Computed values

δ′-dititanium nitride (I4₁/amd) was studied in LDA (remark: doubtful: it includes the strain energy of another functional's geometry), where its energy of formation equals -1.7 eV/atom. As measured, Ti2N (P42/mnm) has a formation enthalpy of -397.4 kJ/mol (handbook value quoted as experimental).